Q: What does HSE06 give for Co4 Ni5 Pt1 [Amm2, no. 38] (+3.6% shear deformation between [100] and [001]) (remark: doubtful: the cells may be in different spin or electronic states, so their differences needn't come from the stated change)?
A: The magnetic moment is 1.24 Bohr magnetons per atom.

Q: What does PBEsol give for Cl6 Cr1 Cs2 Pb1 [Fm-3m, no. 225] (FM state)?
A: The lattice parameter a is 10.52 Å, the crystallographic density Dx is 4.206 g/cm3 and the average nearest-neighbour interatomic distance is 2.732 Å.

Q: What does PBE0 give for Ga1 In1 Li2 S1 Se3 [P1, no. 1]?
A: The calculated direct gap Eg,dir is 3.668 eV.

Task: estimate the LDA+SOC result for Co1 Fe2 Pt1 [I4/mmm, no. 139].
Answer: DOS near EF (about ±0.2 eV) 1.394 states/eV per atom, maximum site-projected spin moment 2.415 μB and max. abs. orbital moment on a single atom 0.073 μB

Q: What does MACE-MPA-0 (machine-learned potential) give for Pt1 S6 Ti1 V1 [Cm, no. 8] (remark: doubtful: it includes the strain energy of another functional's geometry)?
A: The formation energy per atom is -0.76 eV atom⁻¹.

Q: What does AK13 give for PbZrO3 (lead(II) zirconate) [Amm2, no. 38] (+1.5% [001] uniaxial strain)?
A: The direction-averaged hole mass mh (harmonic mean) is 0.788 mₑ.

Q: What does HSE06 give for Ni1 Ru1 Si3 V1 [Pmm2, no. 25] (remark: doubtful: it includes the strain energy of another functional's geometry)?
A: The formation energy per atom is -0.43 eV atom⁻¹.

Task: estimate the SevenNet-l3i5 (machine-learned potential) result for Co1 Nb4 Zr1 [P4/mmm, no. 123].
Answer: formation energy per atom 0.00 eV atom⁻¹

Task: estimate the EV93 result for Ruddlesden–Popper Sr3Ti2O7 [I4/mmm] (-4.5% biaxial strain in the (110) plane).
Answer: calculated direct gap Eg,dir 2.211 eV

Task: estimate the SOGGA result for Bi2 Sb1 Zr3 [Cmcm, no. 63] (-1.5% [010] uniaxial strain).
Answer: DOS near EF (about ±0.4 eV) 0.648 states/eV per atom

Q: What does PBEsol give for N1 O3 Zr6 [R32, no. 155] (0% unlike-species pairs, R32 ordering)?
A: The formation energy per atom is -2.11 eV atom⁻¹.

Task: estimate the HSE06 result for Hg2GeTe4 [I-4] (-3% biaxial strain in the (100) plane, other dimensions held).
Answer: calculated direct gap Eg,dir 0.778 eV, total energy per atom referenced to zero strain 12.17 meV/atom and mean in-plane stress σ∥ (positive = tensile) -2.079 GPa
In experiments on unstrained Hg2GeTe4 (I-4), the band gap is 0.4 eV (polycrystal, Goldsmid-Sharp estimate from the measured Seebeck maximum).

Q: What does PBEsol give for Al1 As4 In4 P1 [Imm2, no. 44]?
A: The cell volume per atom is 26.5 Å^3/atom.

Q: What does PBEsol give for As1 Li2 S4 Tl1 [I-42m, no. 121] (+1% equibiaxial strain in (100))?
A: The cell volume per atom is 21.9 Å^3/atom.

Task: estimate the PBEsol result for Ag1 N4 Na1 Ta2 [P1, no. 1] (under an applied pressure of 2 GPa).
Answer: direction-averaged hole mass mh (harmonic mean) 1.237 mₑ

Task: estimate the HSE06 result for C1 Co1 Fe2 La1 [P4/mmm, no. 123] (remark: doubtful: the cell isn't fully relaxed).
Answer: magnetic moment 1.26 Bohr magnetons per atom